First-principles data

Calculations on Cu3PS4 (space group Pmn21) with vdW-DF2 yield a unit cell dimension a of 7.541 Å, a b of 6.562 Å and a c-axis length of 6.287 Å. As measured, it has a = 7.282, b = 6.339, c = 6.075 Å (diffraction, on the paper's own axes).
With B3LYP, we obtain for delafossite AgInO2 (space group R-3m) a unit cell dimension a of 3.338 Å and a c-axis length of 19.066 Å. As measured, AgInO2 (R-3m) has a = 3.276, c = 18.875 Å (3-layer polytype, powder X-ray diffraction).
Calculations on C15 CaAl$_2$ (space group Fd-3m) with r2SCANh yield a unit cell dimension a of 7.990 Å. As measured, it has a = 8.02 Å (C15 Laves).
Calculations on DyFeO$_3$ orthoferrite with r2SCAN0 yield a unit cell dimension a of 5.559 Å, a b of 7.571 Å and a c-axis length of 5.250 Å. As measured, it has a = 5.304, b = 5.598, c = 7.624 Å (orthorhombic perovskite, powder, 300 K, Pbnm setting, x-ray diffraction, on the paper's own axes).
With HSE06+D3, we obtain for KSi2P3 (space group C2/c) a unit cell dimension a of 10.020 Å, a b of 10.019 Å, a c-axis length of 20.697 Å and a lattice parameter β of 96.94 °.
Calculations on monoclinic Tl$_2$Hg$_3$Se$_4$ (space group C2/c) with B3LYP (remark: it relaxed far from the starting structure) yield a unit cell dimension a of 13.147 Å, a b of 7.005 Å, a c-axis length of 15.269 Å and a lattice parameter β of 109.26 °.
With r2SCAN meta-GGA, we obtain for alpha-Cd3P2 (space group P42/nmc) a unit cell dimension a of 8.788 Å and a c-axis length of 12.341 Å. When Cd3P2 (P42/nmc) is measured, a = 8.74, c = 12.28 Å (D5_9).
With SCAN, we obtain for TaPt3 (space group P21/m) a unit cell dimension a of 4.859 Å, a b of 5.514 Å, a c-axis length of 9.261 Å and a lattice parameter β of 100.74 °.
With optB88-vdW, we obtain for cubic LuIr$_2$ (space group Fd-3m) a unit cell dimension a of 7.511 Å. As measured, it has a = 7.453 Å (diffraction).
With HSE06 hybrid DFT, we obtain for orthorhombic EuCdGeS$_4$ (space group Ama2) a unit cell dimension a of 10.396 Å, a b of 10.285 Å and a c-axis length of 6.464 Å.
Calculations on β-UO$_3$ with BLYP (remark: it relaxed far from the starting structure) yield a unit cell dimension a of 4.260 Å, a b of 14.376 Å, a c-axis length of 11.237 Å and a lattice parameter β of 86.02 °.
With rev-vdW-DF2, we obtain for sodalite-type Ca$_4$Al$_6$WO$_{16}$ (space group I-43m) a unit cell dimension a of 9.397 Å. When Ca4Al6WO16 (I-43m) is measured, a = 9.29 Å (diffraction).